Task: estimate the PBE result for NbTa3Al4 in Pmmm.
Answer: V/N 16.8 Å3/atom

Q: What does r2SCAN give for silicon?
A: The V/N is 20.1 Å3/atom.
Measurements on Si (Fd-3m) find a volume of 20.02 Å³/atom (298 K, diffraction).

Q: What does r2SCAN give for Cd4SeTe3 in P3m1 (+1% biaxial strain in the (0001) plane)?
A: The unit-cell edge length a is 4.607 angstrom, the lattice constant c is 14.81 angstrom, the density is 5.559 g/cm^3, the average nearest-neighbour interatomic distance is 2.780 angstrom, the minimum distance from Se to its nearest neighbors is 2.666 angstrom and the d_max from Se to its first coordination shell is 2.751 angstrom.

Task: estimate the PBEsol result for MnCo3 intermetallic in Pm-3m.
Answer: magnetic moment 0.30 μ_B/atom
Measurements on Co0.75Mn0.25 (alloy, Fm-3m) find a saturation moment per atom of 0.5 μB (magnetisation).

Task: estimate the MACE-MPA-0 (machine-learned potential) result for Pb2HfSnO6 (lead hafnium tin oxide) in P4/mmm (remark: without LO-TO splitting).
Answer: ω_max(Γ) 753 1/cm

Task: estimate the revPBE result for α-tantalum.
Answer: bulk modulus K 189 GPa
When it is measured, the bulk modulus is 197 GPa (polycrystal, 293 K).

Q: What does PBEsol give for CaNi4O8 (calcium nickel oxide) in R-3m?
A: The magnetic moment is 0.14 μ_B/atom.

Q: What does PBEsol give for ordered K0.5Na0.5I in R-3m?
A: The V/N is 37.5 Å3/atom.

Task: estimate the PBE result for Li2CoNiO4 in I-4m2.
Answer: mean density of states in a window of roughly ±0.4 eV centred on EF 0.492 states/eV per atom and degree of spin polarisation around EF -24.22 %

Task: estimate the PET-OMat-S (machine-learned potential) result for TaSi2CGe2 in P3m1.
Answer: lowest Γ-point phonon frequency excluding acoustic modes (imaginary reported as negative) -49.95 1/cm

Task: estimate the r2SCAN result for Co5Pd3 in Pm (+1% biaxial strain in the (100) plane).
Answer: mean density of states in a window of roughly ±0.2 eV centred on EF 0.699 states/eV per atom, degree of spin polarisation around EF -60.09 % and highest spin moment of any atom 2.048 μ_B

Task: estimate the HSE03 result for a sheet of PbO.
Answer: theoretical min. direct gap 3.540 eV

Q: What does revTPSS give for rhombohedral Ba2BiTaO6 (-1% equibiaxial strain in (0001))?
A: The V/N is 15.8 Å3/atom.

Q: What does LDA give for a 2D sheet of gallium(II) sulfide (isotropic in-plane strain of +2.4%)?
A: The CBM depth below vacuum is 3.85 eV.

Task: estimate the AM05 result for Cd in Fm-3m.
Answer: mean density of states in a window of roughly ±0.2 eV centred on EF 0.356 states/eV per atom

Q: What does PBEsol+SOC give for TaNbRu2 in P4/mmm (+2.25% biaxial strain in the (001) plane)?
A: The theoretical energy gap is 0.00 eV.